PBEsol run on niobium diarsenide (C2/m, no. 12), +1.5% biaxial strain parallel to (001) finished: volume = 18.1 Å³/atom; vs experimental value: unstrained NbAs2 (C2/m): volume = 18.01 Å³/atom (295 K, diffraction)
HSE06 run on PtAu₂ (C2/m, no. 12), ε_[100] = +1.2%, uniaxial finished: volume = 16.7 Å³/atom
rev-vdW-DF2 run on 2H-WSe2 (P63/mmc), +1.5% biaxial strain in the (0001) plane finished: volume = 21.1 Å³/atom; vs experimental value: unstrained WSe2 (P63/mmc): volume = 20.15 Å³/atom (diffraction)
PBEsol run on KTlI₂ (R3m, no. 160) finished: volume = 42.3 Å³/atom
HSEsol run on HfNbInAl (P4mm) finished: volume = 18.5 Å³/atom
PET-OMat-S+D3(BJ) (machine-learned potential) run on InGa3N4 (Pmm2), at 8 GPa finished: volume = 11.9 Å³/atom
SG4 run on silver aluminum telluride (P4̄m2, no. 115) finished: volume = 29.8 Å³/atom; vs experimental value: AgAlTe2 (I-42d): volume = 29.31 Å³/atom (diffraction)
MACE-MPA-0 (machine-learned potential) run on YScNi₂Al₄ (Amm2, no. 38) finished: volume = 16.8 Å³/atom
r2SCAN+D3(BJ) run on TaMoSSe₃ (P3m1, no. 156) finished: volume = 20.6 Å³/atom
PET-MAD-S 1.6+D3(BJ) (machine-learned potential) run on Zr₂PbGeS₆Se₂ (Cm, no. 8), +0.5% biaxial strain parallel to (100) finished: volume = 24.0 Å³/atom
PBEsol run on Rh₃CuGa₂ (P3̄m1, no. 164) finished: volume = 13.1 Å³/atom
LDA run on HfPtS4 (P-3m1), +1% biaxial strain in the (0001) plane finished: volume = 19.4 Å³/atom
rev-vdW-DF2 run on K₂ThSnSe₂S₂ (P2/m, no. 10) finished: volume = 29.5 Å³/atom
r²SCAN run on Mn₇Ir (I4/mmm, no. 139) (remark: doubtful) finished: volume = 14.3 Å³/atom
BEEF-vdW run on HgZn2SeTe2 (Imm2), +0.5% uniaxial strain along [010] finished: volume = 30.7 Å³/atom
PET-OMat-S (machine-learned potential) run on Cs2NiF5 (P4/mmm) finished: volume = 21.8 Å³/atom
optPBE-vdW run on MgScNi (I4mm, no. 107) finished: volume = 18.1 Å³/atom
PBEsol run on TaFeCoSi (F4̄3m, no. 216) finished: volume = 12.2 Å³/atom
AM05 run on HfPtPdAu (I4̄m2, no. 119) finished: volume = 16.1 Å³/atom
PET-OMAD-S+D3(BJ) (machine-learned potential) run on AlNbO4 (F-43m), at 4 GPa finished: volume = 22.7 Å³/atom
r2SCAN+SOC run on ordered In₀.₅Ga₂.₅BSb₄ (R3m, no. 160) finished: volume = 26.9 Å³/atom
r2SCAN+rVV10 run on TiVW₂ (Cmmm, no. 65) finished: volume = 15.1 Å³/atom
SevenNet-l3i5 (machine-learned potential) run on SrAgO₂ (P4/mmm, no. 123), ε_[001] = +0.8%, uniaxial finished: volume = 15.6 Å³/atom
r2SCAN+rVV10+SOC run on MgSbO₂F (P2₁/m, no. 11) finished: volume = 13.1 Å³/atom
r2SCANh+SOC run on Cs₂TiBr₅I (I4mm, no. 107), -1% biaxial strain parallel to (110) finished: volume = 36.4 Å³/atom
optB88-vdW run on Sn4Pb (I4/m) finished: volume = 31.0 Å³/atom
r²SCAN run on MgCuP (P63mc) finished: volume = 14.8 Å³/atom
PET-MAD-S 1.6 (machine-learned potential) run on AlB₂N₃ (I4̄m2, no. 119), at a pressure of 6 GPa finished: volume = 7.1 Å³/atom
LDA run on P2O3 (R3m) finished: volume = 16.1 Å³/atom; vs experimental value: P2O3 (P21/m): volume = 16.60 Å³/atom (diffraction)
PBEsol run on Mg6SeTe5 (R3) finished: volume = 32.0 Å³/atom
PET-OMat-S (machine-learned potential) run on TiCoAl₂ (Cmmm, no. 65) finished: volume = 13.9 Å³/atom
PBEsol run on NiZnAl (P42/mmc) finished: volume = 14.6 Å³/atom